Computed values

compound  symmetry  system  experiment  functional  computed band gap [eV]
CuSn3O4  Amm2  in the CdSn3O4 lattice  -  r2SCAN+rVV10  0.00
SrCuO2  Cmcm  +1.2% shear strain between [010] and [001]  unstrained SrCuO2 (Cmcm): band gap 1.42 eV (single crystal, 300 K, polarized absorption)  vdW-DF-cx  0.00
HfMgB4  P6/mmm  superlattice period 1 + 1  -  HSE06  0.00
TiHfSb  I4/mmm  -  -  r2SCAN  0.00
InMgF3  Pm-3m  -  -  GW (G0W0 from r2SCAN)  5.16
InGaAlN3  Cm  +1.6% biaxial strain in (010), no Poisson relaxation  -  r2SCAN  1.45
Sr3InO  Pm-3m  (001) in-plane biaxial strain of +1%  -  rev-vdW-DF2  0.00
Tl3BiTe4  I4/mmm  -  -  HSEsol  0.00
Ag8B3C  Pm-3m  -  -  r2SCAN+rVV10  0.00
Al4AsSb3  P-4m2  [100] axis strained uniaxially by -1%  -  LDA  0.85
SiGeS3Se  P1  -  -  BEEF-vdW  2.11
ScMnFe2Co2  Imm2  -  -  r2SCAN  0.00
NaICl2  P63/mmc  -  -  HSE06  2.58
TlKHgTe  F-43m  -  -  HSE06  1.73
SnGeSTe  R3m  -  -  r2SCAN  0.56
Ga2Al3O8  C2/m  (010) in-plane biaxial strain of +2%  -  HSE06  0.00